First-principles data

At the r²SCAN+rVV10 level, CsH (cesium hydride) (Cmcm, orthorhombic) shows a formation energy per atom of -0.28 eV atom⁻¹. Experiment gives CsH (Fm-3m) a formation enthalpy of -54.2 kJ/mol (at 298 K, from a table of recommended values).